DFT results

Within PET-MAD-S 1.6 (machine-learned potential), ordered Sn0.5Ge0.5 (space group Imm2, No. 44) is found to have a volume of 29.1 Å³/atom.

NiZnSn2 (space group P-3m1, No. 164) was studied in PBEsol, where its volume equals 18.7 Å³/atom.

ScNbH2 (space group Pmmm) (+3.6% biaxial strain in the (100) plane) was studied in PBE, where its volume equals 12.3 Å³/atom.

La2Co2Sn (space group Cmce, No. 64) was studied in PBE, where its volume equals 22.1 Å³/atom.

Within PBEsol, murashkoite (FeP) (+4.5% equibiaxial strain in (001)) is found to have a volume of 11.6 Å³/atom. In experiments on unstrained FeP (Pnma), the volume is 11.80 Å³/atom (diffraction).

Within PET-OMAD-S+D3(BJ) (machine-learned potential), CrO3 (space group Ama2, No. 40) is found to have a volume of 13.8 Å³/atom. In the lab, it shows a volume of 14.71 Å³/atom (diffraction).

Within PW91, ordered Cd0.5Zn0.5S (space group P3m1, No. 156) is found to have a volume of 23.3 Å³/atom.

Ca5OS4 (space group I4/mmm, No. 139) was studied in MACE-MPA-0 (machine-learned potential), where its volume equals 21.8 Å³/atom.

Within PBE+D2, YScN2 (space group P4/mmm, No. 123) is found to have a volume of 13.0 Å³/atom.

Ga2InN3 (space group P-3m1, No. 164) (-1% strain applied along the [11-20] axis) was studied in PBE, where its volume equals 10.8 Å³/atom.

FeNiF4 (space group Cmmm, No. 65) was studied in PBE, where its volume equals 12.0 Å³/atom.

Within EAM (force field), PdAu3 (space group P-6m2, No. 187) is found to have a volume of 16.5 Å³/atom.